Simulation summary

Compound & Space group & Theory & Atomic volume [Å3/atom] & experiment \\
\hline
rhombohedral barium metatitanate & R3m & HSE06+D3 & 12 & volume = 12.85 Å³/atom (diffraction) \\
KMoO$_2$N & P4mm & DFT-r2SCAN & 15 & - \\
LiTi2S4 & C2/m & DFT-r2SCAN & 18 & - \\
Ba$_2$RhH$_4$ & I4/mmm & r²SCAN+rVV10 & 16 & - \\
BaSr$_2$Au & R-3m & DFT-r2SCAN & 48 & - \\
Li$_3$In$_2$ & R-3m & DFT-r2SCAN & 19 & volume = 19.18 Å³/atom (diffraction) \\
SrSn$_2$As$_2$ & P-3m1 & r²SCAN+rVV10 & 29 & SrSn2As2 (R3m): volume = 27.27 Å³/atom (diffraction) \\
monoclinic Nb$_{3}$K$_{3}$RbSbO$_{12}$ & Cm & PBE0 & 13 & - \\